* C₂₀H₈Cl₄N₂ [P2₁/c], at 4 GPa: HSE06+D3(BJ) computed band gap 0.71 eV
* Zr3O [R-3c], +2.25% uniaxial strain along [11-20]: DFT (LDA) computed band gap 0.00 eV
* orthorhombic SrCuO₂, +2% uniaxial strain along [010], other dimensions held: DFT-HSE06 (remark: doubtful) computed band gap 0.43 eV; vs measured: SrCuO2 (Cmcm): optical gap 1.42 eV (roughly, for light polarised along the Cu–O chains, at 300 K, by optical absorption and photoreflectance, on a single crystal)
* Sn3Sc6Te11Se [Cm]: DFT (LDA) computed band gap 0.44 eV
* C₁₈H₄Cl₄As₄S₄ [P1̄]: DD-RSH-CAM (remark: doubtful: the cells may differ in a second way, such as a distortion that only some of them made, so their differences needn't come from the stated change) computed band gap 2.39 eV
* C₇H₉N [Fdd2]: HSE06+D3(BJ) computed band gap 5.27 eV
* hexagonal ZnTe [P6₃mc], -1.5% biaxial strain in the (11-20) plane: DFT-HSE06 computed band gap 2.25 eV; vs measured: ZnTe (P63mc): band gap 2.3 eV (nanostructure, micro-photoluminescence of single nanowires at room temperature)
* Ag2PdSe2 [Immm]: DFT-PBEsol computed band gap 0.00 eV
* Sc₂Sb₄O₈BrCl [I4/mmm]: evGW@r2SCAN computed band gap 2.25 eV
* Al₃N₂As [I4̄m2], -1.5% biaxial strain in the (001) plane: r2SCAN+D4 computed band gap 0.00 eV
* pyrite-type GeN2 [Pa-3]: DFT-HSE06 computed band gap 3.88 eV
* BeAg₂GeSe₄ [C2]: revTPSS computed band gap 0.86 eV
* Ag₆SbNbS₈ [P4̄m2]: LAK computed band gap 1.89 eV
* Mg2CrTaN4 [P2/m], +1.5% uniaxial strain along [100], other dimensions held: PBEsol+DMFT computed band gap 0.85 eV
* InAl2As3 [Cm], Imm2 order: DFT-HSE06 computed band gap 1.95 eV
* Al₂Ga₆P₂Sb₅As [Cm]: DFT-HSE06 computed band gap 0.56 eV